When Li2GeO3 (Cmc21) is calculated with PBE (remark: of the electrons alone, at long wavelengths), the index of refraction is 1.74 and the Δn is 0.0479. In the lab, Li2GeO3 (Cmc21) shows a refractive index of 1.7 (at 589 nm). We ran r²SCAN0 on scheelite-type barium tungstate (#88) (remark: of the electrons alone, at long wavelengths) and found that its index of refraction is 1.75 and its Δn is 0.00183. Measurements on it find a refractive index of 1.84 (tetragonal, at 1064 nm). We ran revPBE on Sr2YNbO6 (P21/c) (remark: of the electrons alone, at long wavelengths) and found that its index of refraction is 2.13 and its Δn is 0.0109. We ran PBE0 on NaBa4Sb3O12 (Im-3m) (remark: of the electrons alone, at long wavelengths) and found that its index of refraction is 1.94 and its Δn is 0.000. We ran PBEsol on B1 lithium fluoride (remark: of the electrons alone, at long wavelengths) and found that its index of refraction is 1.45 and its Δn is 0.000. When LiF (Fm-3m) is measured, the refractive index is 1.327 (at 5000 nm). We ran HSE06+D3 on Y3Fe5O12 (Ia-3d) (remark: of the electrons alone, at long wavelengths) and found that its index of refraction is 2.15 and its Δn is 0.000. When it is measured, the refractive index is 2.2 (garnet, single crystal, at 1310 nm). We ran r2SCAN on tetragonal potassium azide (r2SCAN+rVV10 optimized structure) (remark: of the electrons alone, at long wavelengths) and found that its index of refraction is 1.59 and its Δn is 0.227. Experiment gives KN3 (I4/mcm) a size of the birefringence of 0.14 (at 589 nm, approximate value). When Cs2W3O12Te (#173) (r2SCAN-D4 optimized structure) is calculated with r2SCAN (remark: of the electrons alone, at long wavelengths), the index of refraction is 2.03 and the Δn is 0.154. We ran r²SCANh on tetragonal BaO2 (I4/mmm) (remark: of the electrons alone, at long wavelengths) and found that its index of refraction is 1.80 and its Δn is 0.0716. Experimentally, it has a refractive index of 1.85 (at 589 nm, greatest principal value). We ran PBE on 2H-MoSe2 (P63/mmc) (remark: of the electrons alone, at long wavelengths) and found that its index of refraction is 3.31 and its Δn is 1.80. In experiments on MoSe2 (P63/mmc), the refractive index is 4.22 and the size of the birefringence is 1.44 (layered, uniaxial, at 1550 nm, optically negative, spectroscopic ellipsometry). When Nb2Mg4O9 (#165) is calculated with r2SCAN (remark: of the electrons alone, at long wavelengths), the index of refraction is 1.95 and the Δn is 0.0195. When inverse spinel copper ferrite (#74) (r2SCAN-D4 optimized structure) is calculated with HSE06 (remark: on the structure from r²SCAN+D4, of the electrons alone, at long wavelengths), the index of refraction is 2.34 and the Δn is 0.155. When LiI (Fm-3m) is calculated with BLYP (remark: of the electrons alone, at long wavelengths), the index of refraction is 1.95 and the Δn is 0.000. In experiments on it, the refractive index is 1.955 (at 589.3 nm). When chalcopyrite ZnSiAs2 (I-42d) is calculated with revPBE+D3 (remark: of the electrons alone, at long wavelengths), the index of refraction is 3.50 and the Δn is 0.0341. When it is measured, the refractive index is 3.1 (experimental value quoted from a compilation). When aluminum antimonide (AlSb) (#216) (r2SCAN-D4 optimized structure) is calculated with r2SCAN (remark: of the electrons alone, at long wavelengths), the index of refraction is 3.19 and the Δn is 0.000. Measurements on AlSb (F-43m) find a refractive index of 3.4 (approximate). We ran BLYP on calcite calcium carbonate (#167) (remark: of the electrons alone, at long wavelengths) and found that its index of refraction is 1.64 and its Δn is 0.183. In the lab, it shows a refractive index of 1.6 (calcite, approximate) and a size of the birefringence of 0.172 (calcite, at 589 nm). When wurtzite zinc oxide (r2SCAN-D4 optimized structure) is calculated with r2SCAN (remark: of the electrons alone, at long wavelengths), the index of refraction is 2.09 and the Δn is 0.0143. Experiment gives it a refractive index of 2.013 (zincite, at 589 nm) and a size of the birefringence of 0.016 (hexagonal, at 589 nm). We ran RPBE on columbite-type calcium metaniobate (remark: of the electrons alone, at long wavelengths) and found that its index of refraction is 2.13 and its Δn is 0.160. Measurements on it find a refractive index of 2.07 (along a, alpha index). When PrScO3 (Pnma) is calculated with RPBE (remark: of the electrons alone, at long wavelengths), the index of refraction is 2.21 and the Δn is 0.0605. Experimentally, PrScO3 (Pnma) has a refractive index of 2.2 (film, ellipsometry at 400 nm). When neodymium dititanate (Nd2Ti2O7) (#4) is calculated with r²SCAN0 (remark: of the electrons alone, at long wavelengths), the index of refraction is 2.11 and the Δn is 0.0828. We ran revPBE on ErFeO3 orthoferrite (remark: of the electrons alone, at long wavelengths) and found that its index of refraction is 3.23 and its Δn is 0.185. When scheelite-type CaMoO4 (I41/a) (on the r2SCAN structure) is calculated with r²SCAN with independent particles and HSE06's gap, at long wavelengths, the index of refraction is 2.06 and the Δn is 0.0613. In experiments on it, the refractive index is 1.974 (powellite, tetragonal, at 589 nm) and the size of the birefringence is 0.011 (powellite, at 589 nm). We ran HSE06 on celestite (strontium sulfate) (remark: of the electrons alone, at long wavelengths) and found that its index of refraction is 1.61 and its Δn is 0.00920. When it is measured, the refractive index is 1.62 (celestite, at 589 nm, birefringent) and the size of the birefringence is 0.009 (celestine, at 589 nm, gamma minus alpha). We ran HSE06+D3 on BaLa2ZnO5 (I4/mcm) (remark: of the electrons alone, at long wavelengths) and found that its index of refraction is 2.05 and its Δn is 0.0239.